1. W₃GeSi₅ (Cm, No. 8), (001) biaxial strain, ε = +1.2%: PBEsol volume per atom 13.9 Å³/atom
2. Ta₃WSe₂Te₆ (P3m1, No. 156): rVV10 (remark: doubtful) average DOS within approximately ±0.4 eV of the Fermi level 0.606 states/eV per atom
3. proustite Ag₃AsS₃: HSE06@PBE computed smallest valence-to-conduction band gap at the same k-point 2.319 eV [observed: smallest direct gap 2.17 eV (optical absorption)]
4. AlGa₂ScO₆ (R3, No. 146): SevenNet-l3i5 (machine-learned potential) bulk modulus B 191 GPa
5. RuTiO₃ (R3c, No. 161): PBE computed bandgap 0.41 eV
6. Hf₂CSi (Pmc2₁, No. 26): r2SCAN volumetric mass density 11.66 g/cm^3, mean nearest-neighbour distance 2.350 angstrom, a 3.407 angstrom, length of lattice vector b 4.991 angstrom, length of lattice vector c 6.653 angstrom, mean radius of the first coordination shell around the hafnium site 2.719 angstrom
7. MoWS₂Te₂ (P6̄m2, No. 187), (0001) biaxial strain, ε = -0.8%: rVV10 lowest zone-center optical phonon frequency (negative if imaginary) 27.14 1/cm
8. tetragonal TiPbO₃ (P4mm, No. 99), 2.5 GPa: PBEsol a 3.881 angstrom, length of lattice vector c 4.042 angstrom, volumetric mass density 8.267 g/cm^3, mean nearest-neighbour distance 2.009 angstrom, minimum distance from Pb to its nearest neighbors 2.533 angstrom, maximum first-shell bond length around lead 2.766 angstrom [observed: TiPbO3 (P4mm) at ambient pressure: density 7.78 g/cm³ (ceramic); TiPbO3 (tetragonal perovskite, P4mm) at ambient pressure: a = 3.902, c = 4.143 Å]
9. Li (Im3̄m, No. 229), bcc starting configuration: PW91 νH 0.358 [observed: Poisson's ratio 0.36 (bcc, polycrystal, derived from measured elastic moduli)]
10. Ta3NbN4O4 (Cm), +3% biaxial strain in the (001) plane, other dimensions held: PBEsol computed bandgap 1.94 eV
11. TiWSSe₃ (P3m1, No. 156), (0001) biaxial strain, ε = -1.5%: GFN1-xTB (tight binding) average DOS within approximately ±0.2 eV of the Fermi level 0.278 states/eV per atom, strain energy 3.902 meV/atom, average in-plane stress (σxx + σyy)/2 (tensile > 0) -2.482 GPa
12. MoMgPb₂O₆ (I4/m, No. 87), -3% (001) biaxial strain, out-of-plane dimension fixed: PBE hole effective mass (harmonic mean over directions) 0.448 m_e, strain energy 23.54 meV/atom, average in-plane stress (σxx + σyy)/2 (tensile > 0) -10.07 GPa